DFT results

AgCl [R3m] by HSE06 → calculated band gap 2.65 eV [experiment: AgCl (rock-salt, Fm-3m): band gap 3.2 eV (300 K, indirect)]
Hf2S3Se [Cm] by CAM-B3LYP → calculated band gap 4.53 eV
In2TiF6 [P-3m1], +2.4% uniaxial strain along [1-100] by N12-SX → calculated band gap 3.87 eV
TaMoCo3Ni3 [Amm2] by optB88-vdW → calculated band gap 0.00 eV
Rb2AsSnH [P21/m] by HSE06 → calculated band gap 1.06 eV
Ba2CuFeO3S [P4/nmm], ε_biax = -1.2% in the (100) plane by r2SCAN → calculated band gap 0.00 eV
D0a MoNi3 by r2SCAN → calculated band gap 0.00 eV
Ti2MnCdC [P4/mmm] by HSE12s → calculated band gap 0.00 eV
USi2 [Cmmm] by PBEsol → calculated band gap 0.00 eV
D019 Ni3Sn, under uniaxial strain of +1% in the [11-20] direction by r2SCAN → calculated band gap 0.00 eV [experiment: unstrained Ni3Sn (P63/mmc): band gap 0 eV (metallic, no gap)]
Ga4AlP2As3 [Imm2], +2.4% biaxial strain in the (010) plane by HSE12s → calculated band gap 1.71 eV
TiNb2Ru4Al [R-3m], R-3m ordered phase, 100% dissimilar pairs by r2SCAN+SOC → calculated band gap 0.00 eV